{"formula": "V4NiCuO12", "sg": "P-1, no. 2", "case": "temperature: 600", "xc": "r2SCAN+U", "remark": "without scattering by spins", "phonon thermal conductivity κ_ph in the direction where it is highest, from the Boltzmann equation with r2SCAN+U at 600 K [W/mK]": 3.54, "κ_l,avg (600 K, isotopically pure, BTE, r²SCAN+U) [W/mK]": 2.58, "κ_L along a at 600 K (BTE, r2SCAN+U) [W/mK]": 2.36, "lattice contribution to the thermal conductivity along b at 600 K (Peierls–Boltzmann equation, r2SCAN with a Hubbard U correction) [W/mK]": 3.52, "r²SCAN+U Boltzmann transport lattice thermal conductivity κ_lat along [001] at 600 K [W/mK]": 2.21}
{"formula": "V3Ti2C4(201) slab", "sg": "C2/m, no. 12", "xc": "DFT-r2SCAN", "E_surf [J/m2]": 2.38}
{"formula": "YWC2", "sg": "Pnma", "case": "(102) surface", "xc": "DFT-r2SCAN", "E_surf [J/m2]": 1.92}
{"formula": "AgAsO2", "sg": "Pna21, no. 33", "xc": "DFT-r2SCAN", "D_calc [g/cm^3]": 5.92, "energy above the convex hull of competing phases [meV per atom]": 73, "crystal binding energy relative to isolated atoms [eV per atom]": 3.72}
{"formula": "Mg2ScO3", "sg": "Immm", "xc": "DFT-r2SCAN", "volume [A^3/atom]": 10.1}
{"formula": "La2Hg3Sn3", "sg": "Pmmm", "xc": "DFT-r2SCAN", "bulk modulus K [GPa]": 57}
{"formula": "Ti5O2", "sg": "C2/m, no. 12", "xc": "r2SCAN+rVV10", "bulk modulus K [GPa]": 183}
{"formula": "Ti2NiO5", "sg": "Cmcm, no. 63", "xc": "r2SCAN+U", "volume [A^3/atom]": 11.3}
{"formula": "chalcopyrite ZnSiP2", "sg": "I-42d", "xc": "Boltzmann equation in r2SCAN+rVV10", "relative coherence contribution to the lattice thermal conductivity at 300 K (BTE, r2SCAN) [%]": 0.55, "κ_ph anisotropy ratio (max/min, 300 K, r2SCAN-BTE)": 1.00, "minimum over directions of the lattice thermal conductivity κ_l at 300 K from r2SCAN Boltzmann transport [W/mK]": 28.71, "average relative linewidth ⟨Γ/ω⟩ at 300 K from the r2SCAN phonon Boltzmann equation [%]": 0.63, "average κ_L at 300 K (BTE, r2SCAN) [W/mK]": 28.79, "r²SCAN+rVV10 κ_l,avg at T = 300 K and grain size d = 20 nm [W/mK]": 3.61}
{"formula": "TaO5P(100) slab", "sg": "Pnma, no. 62", "xc": "DFT-r2SCAN", "E_vac − E_VBM [eV]": 9.06}
{"formula": "rock-salt ZrC", "sg": "Fm-3m", "xc": "DFT-r2SCAN", "ħω_p (r²SCAN) [eV]": 3.22, "r2SCAN resistivity of a square wire of width 8 nm at 300 K [μΩ-cm]": 46.4, "phonon-limited resistivity at 77 K from the Ziman formula (r2SCAN) [μΩ-cm]": 0.92, "Drude mean free time of electrons at 300 K from the r2SCAN functional [fs]": 25.9, "temperature coefficient of resistivity (TCR) due to electron-phonon scattering at 300 K, calculated with r2SCAN [% per K]": 0.504, "ρ_max/ρ_min over crystal directions in r2SCAN": 1.00}
{"formula": "InMnNi2", "sg": "Fm-3m, no. 225", "expt.": "volume 14.01 Å³/atom (diffraction)", "xc": "DFT-r2SCAN", "volume [A^3/atom]": 13.7}
{"formula": "MgGe2O5", "sg": "Pbam, no. 55", "xc": "DFT-HSE06", "theoretical bandgap [eV]": 4.81}
{"formula": "Al3BN4", "sg": "Cm, no. 8", "xc": "DFT-r2SCAN", "E_form [eV per atom]": -1.31}
{"formula": "Cs2Ti4O9", "sg": "C2/m", "xc": "Boltzmann transport at a constant relaxation time (r2SCAN's bands fitted to HSE06's, with spin-orbit coupling)", "conductivity mass for p-type doping of 10²¹ cm⁻³ at 600 K [m0]": 15.03, "S (p-type, 10²¹ cm⁻³, 600 K, constant τ) [μV K⁻¹]": 169, "n-type PF_best/PF_worst at 600 K and the optimal doping for the best axis": 396.9, "peak σS² along the most favourable axis relative to σS² along the least favourable axis at equal p-type doping (600 K)": 22.6, "n-type Fermi surface complexity factor N_v*K* (10²¹ cm⁻³, 600 K)": 0.1, "Fermi surface complexity factor at a hole concentration of 10²¹ cm⁻³ and 600 K": 0.1}
{"formula": "AlInCu2Se4", "sg": "I-4, no. 82", "xc": "strained cells' levels (r2SCAN, without spin-orbit coupling)", "conduction-band deformation potential [eV]": 5.4}